Calculated properties

With DFT-r2SCAN, we obtain for AuCuSn2 (space group P3m1) (-2% uniaxial strain along [0001]) a lattice constant a of 4.279 Å, a lattice constant c of 15.56 Å, a density of 10.06 g/cm³, a mean distance to the nearest neighbour of 2.639 Å, a shortest distance from Sn to its first shell of neighbours of 2.739 Å and a longest distance from Sn to its first shell of neighbours of 2.844 Å.

With DFT-PBEsol, we obtain for Y2MgSe4 spinel a volume of 27.4 Å³ per atom.

With DFT-r2SCAN, we obtain for Nb2WMoS8 (space group Pmm2) (-2% isotropic strain within the (010) plane) a density of states within about 0.4 eV of the Fermi level of 0.414 states/eV per atom.

Calculations on TiMoIr4 (space group F-43m) with PET-OMat-S (machine-learned potential) (remark: without LO-TO splitting) yield a highest zone-center phonon of 289 cm⁻¹.

With rev-vdW-DF2, we obtain for WTaTe4 (space group P-6m2) (-1.5% biaxial strain in the (0001) plane) a volume of 25.6 Å³ per atom.

Calculations on CdHg3S2Se2 (space group P3m1) with Stillinger-Weber (force field) yield a bulk modulus of 58 GPa.

With DFT-PBEsol, we obtain for NaSn3 (space group Pm-3m) (+2.4% uniaxial strain along [001]) (remark: without LO-TO splitting) a highest zone-center phonon of 173 cm⁻¹.

With DFT-PBE, we obtain for NbSiC2 (space group P6_3mc) a volume of 12.4 Å³ per atom.

With DFT-PBE, we obtain for Al6N5P (space group Cm) (-3% biaxial strain in the (001) plane) an energy relative to the unstrained cell of 21.74 meV/atom and a mean in-plane stress, positive in tension of -9.931 GPa.

Calculations on AlGaV2Se8 (space group C2) (+0.75% isotropic strain within the (001) plane) with DFT-PBEsol yield a longest distance from Se to its first shell of neighbours of 2.429 Å and a strain normal to the (001) plane of -0.465 %.

Calculations on CoPdNi (space group P-3m1) with MACE-MPA-0 (machine-learned potential) yield a volume of 12.7 Å³ per atom.

With PET-OMat-S (machine-learned potential), we obtain for Fe2PtNiB2 (space group Fmm2) (remark: without LO-TO splitting) a highest zone-center phonon of 501 cm⁻¹.

Calculations on AlIn3P4 (space group P-43m) with DFT-PBEsol yield a hole mass (harmonic mean over directions) of 0.207 m_e.

Calculations on antifluorite dimagnesium germanide with DFT-PBE (remark: doubtful: the gap is so narrow that the bands may be crossed or inverted) yield a calculated band gap of 0.13 eV. Experimentally, it has a band gap of 0.74 eV (extrapolated to 0 K).

With GFN1-xTB (tight binding), we obtain for Si2CGe (space group Cm) (-1.5% isotropic strain within the (001) plane) a volume of 18.6 Å³ per atom.

Calculations on Al5InSb4As2 (space group Cm) with DFT-PBEsol yield a volume of 27.8 Å³ per atom.

Calculations on Hf2Pb3C3Sn2 (space group R3m) with DFT-PBE yield a volume of 22.3 Å³ per atom.

With DFT-PBE, we obtain for MgGe2PbO5 (space group P3m1) (at 0.5 GPa) (remark: doubtful: the gap is so narrow that the bands may be crossed or inverted) a calculated band gap of 0.07 eV.

Calculations on CuSe (space group Fm-3m) with r2SCAN+rVV10 (remark: doubtful: it includes the strain energy of another functional's geometry) yield an energy relative to the P63/mmc structure of 36.19 meV/atom.

With DFT-PBE, we obtain for Mg2Zn4SSe5 (space group P3m1) (+1.6% isotropic strain within the (0001) plane) a strain normal to the (0001) plane of -1.005 %.

Calculations on cubic pyrochlore calcium pyrotantalate (biaxially strained by +1.5% in the (111) plane, cell otherwise fixed) with DFT-PBEsol yield an electron effective mass of 0.72 electron masses.

With CHGNet 0.3.0 (machine-learned potential), we obtain for GeSi3O8 (space group C2/m) (-0.5% biaxial strain in the (100) plane) an energy relative to the unstrained cell of 0.582 meV/atom and a mean in-plane stress, positive in tension of -2.097 GPa.

With rev-vdW-DF2, we obtain for an atomically thin sheet of GeSb2Se4 (uniaxial strain ε_yy = +2%, y in-plane and ⊥ shortest lattice vector) an energy relative to the unstrained cell of 1.988 meV/atom and a uniaxial stress, positive in tension of 1.549 N/m.

With PET-MAD-S 1.6+D3(BJ) (machine-learned potential), we obtain for β-bismuth(I) iodide (+4.5% isotropic strain within the (001) plane) an energy relative to the unstrained cell of 13.95 meV/atom and a mean in-plane stress, positive in tension of 1.086 GPa.

Calculations on Sr2TaSnO6 (space group P4/mmm) (lattice parameters set to Ba2TaSnO6 values) with DFT-PBE yield a density of states within about 0.2 eV of the Fermi level of 0.094 states/eV per atom.

With DFT-PBEsol, we obtain for TiMoS5 (space group Pmn2_1) (at a pressure of 2 GPa) a density of 3.542 g/cm³, a mean distance to the nearest neighbour of 2.206 Å, a shortest distance from S to its first shell of neighbours of 2.071 Å, a longest distance from S to its first shell of neighbours of 2.399 Å and a change in volume of -10.88 %.

Calculations on β-FeB (space group Pnma) (+2% biaxial strain in the (001) plane) with DFT-r2SCAN yield a density of states within about 0.2 eV of the Fermi level of 0.572 states/eV per atom, a spin polarisation near the Fermi level of -44.67 % and a largest spin moment on one atom of 2.131 μB. In experiments on unstrained FeB (Pnma), the ordered moment is 1.1 μB (for Fe, 4 K, magnetisation).

Calculations on Ga2BP3 (space group Imm2) (at a pressure of 20 GPa) with PBE+D4 yield a hole mass (harmonic mean over directions) of 0.253 m_e.

With DFT-PBE, we obtain for Sr3ZnFe2O6 (space group P4/mmm) a density of states within about 0.4 eV of the Fermi level of 0.349 states/eV per atom, a spin polarisation near the Fermi level of -66.23 % and a largest spin moment on one atom of 2.991 μB.

Calculations on cubic SbNa3 (space group Fm-3m) with BLYP yield a calculated smallest direct gap of 0.337 eV. Experimentally, SbNa3 (α, P63/mmc) has a band gap of 1.1 eV.

Calculations on Fe6CoMnNi2 (space group P4mm) with MACE-MPA-0 (machine-learned potential) yield a formation energy of 0.03 eV per atom.

With DFT-PBEsol, we obtain for lanthanum dititanate (La2Ti2O7) (space group Cmc2_1) (-1% isotropic strain within the (010) plane) a longest distance from La to its first shell of neighbours of 3.017 Å and a strain normal to the (010) plane of 0.784 %.